Calculated properties

## ordered InTe₀.₂₅S₀.₇₅ [No. 4]
HSE06 results
calculated band gap: 1.85 eV

## InS (indium sulfide) [No. 58], +3.38% shear deformation between [010] and [100]
r2SCANh results
calculated smallest direct gap: 2.648 eV
median energy of the optical transitions: 5.290 eV
experimental value: unstrained InS (Pnnm): smallest direct gap = 2.45 eV (single crystal, 290 K, electroreflectance)

## intermetallic FeCoIn [No. 194]
EV93 results
calculated band gap: 0.00 eV

## ScBN2 [R3m]
HSE06 results
calculated smallest direct gap: 3.966 eV
hole mass (harmonic mean over directions): 0.689 m_e